First-principles data

compound  space group  functional  remark  magnetization M [μ_B/atom]  experiment
Ni2SiO4 spinel  -  vdW-DF-cx  in its own antiferromagnetic order  0.00  -
tolbachite (CuCl2)  No. 12  revPBE  in its own antiferromagnetic order  0.00  -
inverse spinel CuFe2O4  No. 74  HSEsol  -  0.14  CuFe2O4 (spinel, Fd-3m): saturation moment per atom 0.186 μB (0 K)
CsCeCdSe3  No. 63  revPBE  in its own antiferromagnetic order  0.00  -
WTe2  Pmn21  AM05  it relaxed far from the starting structure  0.00  -
C14 ScFe2  No. 194  r2SCAN+D4  -  1.13  net moment 0.773 μB/atom (at 4 K, from magnetisation isotherms, on a powder)
C15 LuRh2  -  optB86b-vdW  -  0.00  -
Mo5Ge3  No. 193  optB86b-vdW  -  0.00  -
C15 TmPt2  -  BLYP  4f moments left out  0.00  -
C40 VSi2  -  r2SCANh  -  0.14  -
1T-NiTe2  P-3m1  vdW-DF3-opt2  -  0.00  -
Sc2Al  No. 194  r2SCAN+D3  -  0.26  -
W10O29  P2/m  DFT-PBE  -  0.00  -
Ca3Fe2Si3O12  Ia-3d  DFT-PBE  in its own antiferromagnetic order  0.00  -
C16 Zr2Ni  -  B3LYP  -  0.00  -
TaNi3  No. 11  optB86b-vdW  -  0.00  -